PET-OMAD-S (machine-learned potential) predicts that Ga2TeSe4 [I4/m] has a volume of 25.1 Å³/atom. PET-OMat-S (machine-learned potential) gives Ag4Ni5 [C2/m] a volume of 13.8 Å³/atom. SevenNet-l3i5 (machine-learned potential) gives ZnIn2SiN4 [Fmm2] a volume of 13.2 Å³/atom. DFT-r2SCAN predicts that Pd13Ni2 [P-1] has a volume of 14.5 Å³/atom. EAM (force field) predicts that FeCo2Ni2 [Cm] has a volume of 11.1 Å³/atom. PET-OMAD-S (machine-learned potential) gives La3Cu2Zn [P4/mmm] a volume of 23.6 Å³/atom. HSEsol predicts that Ni5SiAs [P4/mmm] has a volume of 11.2 Å³/atom. vdW-DF3-opt2 predicts that Cd4S2TeSe [I-4] has a volume of 28.6 Å³/atom. DFT-PBEsol gives ScFeO3 [Pnma] (remark: doubtful) a volume of 9.1 Å³/atom. BEEF-vdW predicts that HfNbSe3Te [Pm] has a volume of 26.3 Å³/atom. rev-vdW-DF2 gives ordered InTe0.5Se0.5 [P-3m1] a volume of 33.1 Å³/atom. MACE-MPA-0 (machine-learned potential) predicts that CaAl2B2O7 [R-3c] has a volume of 13.4 Å³/atom. r²SCAN+rVV10 predicts that Ca2MnBr6 [C2/m] has a volume of 30.3 Å³/atom. r²SCAN+SOC gives SrCu2In5 [C2/m] a volume of 22.9 Å³/atom. MACE-MPA-0 (machine-learned potential) gives CsEuS2 [R-3m] a volume of 31.9 Å³/atom. DFT-HSE06 gives Hf5ZrZn2O2 [Amm2] a volume of 16.4 Å³/atom. rigid-ion Morse (force field) predicts that BaSr3Sn2O8 [Amm2] has a volume of 15.4 Å³/atom. PET-MAD-S 1.6 (machine-learned potential) gives WIr2Al [P4/mmm] a volume of 14.2 Å³/atom. DFT-HSE06 gives NaHCl2 [Pnnm] a volume of 21.5 Å³/atom. DFT-r2SCAN gives Sc2Rh4Zn2B [I4/mmm] a volume of 14.2 Å³/atom. DFT-PBEsol predicts that Co5Al5Ga [Imm2] has a volume of 12.1 Å³/atom. SevenNet-0 (machine-learned potential) predicts that magnesium hafnate [R-3] has a volume of 11.7 Å³/atom. PET-OMat-S (machine-learned potential) gives BeAg2SiSe4 [I-4] a volume of 22.9 Å³/atom. DFT-r2SCAN predicts that Ni3Fe [P63/mmc] has a volume of 10.8 Å³/atom. In the lab, Ni3Fe (Pm-3m) shows a volume of 11.14 Å³/atom (diffraction). MACE-MPA-0 (machine-learned potential) predicts that PdPt3Ge2 [Pmc21] (remark: doubtful: it relaxed to a cell whose proportions differ from the given one's by over 8%) has a volume of 15.8 Å³/atom. r²SCAN+SOC gives Zr5TiNbBi [Amm2] a volume of 21.9 Å³/atom. MACE-MPA-0 (machine-learned potential) gives V9Te7Se [P1] a volume of 20.7 Å³/atom. DFT-PBEsol predicts that L12 Ag3In has a volume of 17.7 Å³/atom. In the lab, it shows a volume of 17.79 Å³/atom (diffraction). DFT-HSE06 predicts that Co2NiIr2Al5 [Cm] has a volume of 12.7 Å³/atom. DFT-PBEsol predicts that Ca2Mg3Ag [P63/mmc] has a volume of 25.3 Å³/atom. DFT (LDA) predicts that magnesium orthogermanate [P-3m1] has a volume of 10.7 Å³/atom. Experiment gives Mg2GeO4 (Fd-3m) a volume of 10.01 Å³/atom (diffraction). DFT-r2SCAN gives CaVGe3 [P63/mmc] a volume of 18.6 Å³/atom.